GGA-PBEsol gives SnFe3Ge2 (space group P-6m2) (no spin) a calculated E$_g$ of 0.0 eV.

HSE06@PBE gives CaCN$_2$ (space group R-3m) (shear strain of +4.5% between the [0001] and [1-100] directions) a calculated E$_g$ of 4.8 eV.

GGA-PBE predicts that Sn$_2$Si$_3$Ge$_4$C (space group P3m1) (under an applied pressure of 8 GPa) has a calculated E$_g$ of 0.0 eV.

GGA-PBE predicts that L12 MnZn3 (space group Pm-3m) (on the lattice of TiZn3) has a calculated E$_g$ of 0.0 eV.

GGA-PBE gives KFeBiTaO$_6$ (space group P4mm) a calculated E$_g$ of 0.0 eV.

DFT-LDA gives tetragonal K$_2$SnCl$_6$ (uniaxially strained by -1.5% along [001]) a calculated E$_g$ of 2.4 eV.

HSE06 hybrid DFT predicts that KLaTi$_2$O$_6$ (space group Fm-3m) has a calculated E$_g$ of 3.3 eV.

LDA (VWN) predicts that alpha-CsPbBr$_3$ has a calculated E$_g$ of 1.4 eV.

HSEsol gives SbGaAs$_2$ (space group R3m) a calculated E$_g$ of 0.0 eV.

HSE06 hybrid DFT predicts that Al$_5$P$_2$As$_3$ (space group I-4m2) (+2% strain along the [100] axis, no transverse cell relaxation) has a calculated E$_g$ of 2.1 eV.

GGA-PBEsol gives TaNbN$_2$ (space group Imm2) (+1.5% isotropic strain within the (001) plane) a calculated E$_g$ of 0.5 eV.

In the lab, unstrained AlAs (cubic, F-43m) shows a band gap of 2.16 eV (indirect). HSE06@PBE gives wurtzite AlAs (space group P63mc) (+1% biaxial strain in the (0001) plane) a calculated E$_g$ of 2.2 eV.

In experiments on unstrained Cs2NaInCl6 (Fm-3m), the optical gap is 4.9 eV (powder, UV-vis absorption). HSE06@PBE gives Cs$_2$NaInCl$_6$ (space group Fm-3m) (-1.6% isotropic strain within the (001) plane) a calculated E$_g$ of 4.6 eV.

GGA-PBE predicts that TiSi2O6 (space group C222) has a calculated E$_g$ of 4.2 eV.

HSE06@PBE gives AlB7N8 (space group Cm) (at 4 GPa) a calculated E$_g$ of 3.1 eV.

GGA-PBEsol predicts that MgBi$_2$TiO$_6$ (space group R-3) (+1.5% isotropic strain within the (0001) plane) has a calculated E$_g$ of 2.5 eV.